First-principles data

Crystal  Symmetry  experimental value  Method  C33 [GPa]  C44 [GPa]  C66 [GPa]
chalcopyrite AGS  I$\bar{4}$2d  C33 = 75.8 GPa (tetragonal, single crystal, 298 K), C44 = 24.1 GPa (tetragonal, single crystal, 298 K), C66 = 31.4 GPa (average of published measurements)  HSE06+D3  83.0  23.7  34.2
alpha-titanium  P6$_3$/mmc  C33 = 180.7 GPa (α, hexagonal close-packed, single crystal, 298 K, adiabatic), C44 = 46.7 GPa (hexagonal, single crystal, 293 K), C66 = 35.2 GPa (hexagonal, single crystal, 298 K)  vdW-DF3-opt2  194  41.1  48.3
cubic disodium sulfide  -  C44 = 21.3 GPa (antifluorite)  r²SCAN+rVV10  58.9  19.7  19.7
chromium germanium carbide MAX phase  -  -  BEEF-vdW  311  102  74.9